Calculated properties

| Crystal | Symmetry | Case | experiment | Functional | Result |
|---|---|---|---|---|---|
| strontium titanium oxide | Amm2 | - | SrTiO3 (Pm-3m): refractive index = 2.409 (single crystal, at 589 nm, Verneuil boule); SrTiO3 (cubic perovskite, Pm-3m): electronic permittivity = 5.1 (single crystal, ellipsometry) | PBEsol | mean clamped-ion dielectric constant 6.248; long-wavelength index of refraction (isotropic average) 2.500 |
| tantalum niobium nitride TaNbN | Cm | +1.6% biaxial strain in the (001) plane | - | PBEsol | density of states N(E) averaged over approximately EF ± 0.2 eV 0.387 states/eV per atom; strain-induced change in total energy 8.738 meV/atom; mean in-plane stress σ∥ (positive = tensile) 7.020 GPa |
| yttrium aluminum nitride YAlN₂ | P4/mmm | - | - | SevenNet-0 (machine-learned potential) | GH 99.35 GPa; modulus of elasticity (Hill average) 255.1 GPa; elastic modulus C11 319.7 GPa; elastic modulus C12 114.1 GPa; elastic modulus C13 144.0 GPa; elastic modulus C33 331.7 GPa |
| niobium titanium silicide NbTiSi₂ | P-6m2 | - | - | SCAN | average volume per atom 15.4 A^3/atom |